DFT results

BrNZn2, freestanding sheet, +1% in-plane biaxial strain | PBE | energy relative to the unstrained cell 1.885 meV/atom | mean in-plane stress, positive in tension 1.123 N/m
Ruddlesden-Popper CoLa2O4 (I4/mmm), +1% uniaxial strain parallel to [100] | PBE | density of states within about 0.2 eV of the Fermi level 0.454 states/eV per atom | spin polarisation near the Fermi level -67.58 % | largest spin moment on one atom 1.776 μB [measured: unstrained CoLa2O4 (phase not stated): ordered moment = 2.9 μB (single crystal, for Co, same in both magnetic phases, not corrected for zero-point reduction, neutron diffraction)]
Nb2S6Sn (P-3m1), in the SnPt2S6 lattice | rev-vdW-DF2 | computed band gap 0.0 eV
2H-Se2W, biaxial ε_∥ = -1.5%, (0001) plane | GFN1-xTB (tight binding) | computed band gap 1.3 eV [measured: unstrained Se2W (2H, P63/mmc): band gap = 1.2 eV (bulk, indirect)]
BaTiO3 (Amm2), +3% biaxial strain in the (001) plane | LDA | lattice constant a 4.053 Å | lattice constant b 5.773 Å | lattice constant c 5.538 Å | density 5.977 g/cm³ | mean distance to the nearest neighbour 2.065 Å | shortest distance from O to its first shell of neighbours 1.863 Å [measured: BaTiO3 (Amm2): a = 3.99, b = 5.669, c = 5.682 Å (diffraction, on the paper's own axes); unstrained BaTiO3 (P4mm): density = 6 g/cm³ (300 K)]
VNb2CN2 (P3m1) | r2SCAN | volume 10 Å³ per atom
BN (Fm-3m) | PET-OMAD-S (machine-learned potential) (remark: doubtful: it includes the strain energy of another functional's geometry) | energy of formation 0.3 eV per atom [measured: BN (hexagonal, P63/mmc): formation enthalpy = -253.9 kJ/mol (298 K)]
Ge3Si5 (Cm), +1% uniaxial strain parallel to [100] | LDA | volume 21 Å³ per atom
Hf2ZrGeO8 (Pmm2) | PBEsol | density 8.319 g/cm³ | mean distance to the nearest neighbour 1.951 Å | lattice constant a 3.494 Å | lattice constant b 7.044 Å | lattice constant c 5.263 Å | mean distance from the Ge site to its 4 nearest neighbours 1.889 Å
PbZrO3 (Amm2), -1.5% uniaxial strain along [010] | HSE06@PBE | computed band gap 3.7 eV
S2W, freestanding sheet, +2.4% in-plane biaxial strain | PBEsol | mean distance to the nearest neighbour 2.415 Å | height between the outermost atoms 3.084 Å | shortest distance from W to its first shell of neighbours 2.415 Å | longest distance from W to its first shell of neighbours 2.415 Å
NiTe (P63/mmc) | PBEsol | density 8.655 g/cm³ | mean distance to the nearest neighbour 2.581 Å | lattice constant a 3.800 Å | lattice constant c 11.43 Å | mean distance from the Ni site to its 6 nearest neighbours 2.598 Å [measured: NiTe (NiAs type, P63/mmc): density = 8.37 g/cm³ (powder, X-ray density)]
chalcopyrite CuInSe2 (I-42d), at 1 GPa | SevenNet-l3i5+D3(BJ) (machine-learned potential) | volume 24 Å³ per atom [measured: CuInSe2 (I-42d) at ambient pressure: volume = 24.26 Å³/atom (diffraction)]
Cd3Se4Zn (Pm) | PET-OMAD-S (machine-learned potential) | energy of formation -0.6 eV per atom
CdTiO3 (R3c) | PBEsol | lowest optical phonon at the zone centre (negative if imaginary) 93.10 cm⁻¹
HgPbRu4 (P-6m2) | WC | density of states within about 0.2 eV of the Fermi level 1.259 states/eV per atom | spin polarisation near the Fermi level -14.57 % | largest spin moment on one atom 0.799 μB
Hf2NbO8Ti (P-42m), biaxial ε_∥ = -0.75%, (001) plane | SevenNet-0 (machine-learned potential) | energy relative to the unstrained cell 1.449 meV/atom | mean in-plane stress, positive in tension -2.870 GPa
BrMg2Sb (R3m) | PBE+D3(BJ) | volume 32 Å³ per atom
Au2S3Sn (Imm2) | PBEsol | energy of formation -0.1 eV per atom
CrF12HfZr2 (R-3m), biaxial ε_∥ = +1.2%, (0001) plane | PBEsol | density of states within about 0.4 eV of the Fermi level 0.551 states/eV per atom | spin polarisation near the Fermi level -2.67 % | largest spin moment on one atom 3.950 μB | energy relative to the unstrained cell 0.514 meV/atom | mean in-plane stress, positive in tension 0.395 GPa
TiTa2 (P-3m1) | PET-OMat-S (machine-learned potential) | volume 18 Å³ per atom
LiInO2 (I41/amd), -1% uniaxial strain along [001] | PET-OMAD-S (machine-learned potential) (remark: without LO-TO splitting) | top optical phonon 551 cm⁻¹
Co2Cu2InTl (P-6m2) | PET-OMat-S (machine-learned potential) | energy of formation 0.3 eV per atom
BaCaTi2O6 (I-42m), +2.4% biaxial strain in the (100) plane | PBEsol | computed band gap 2.0 eV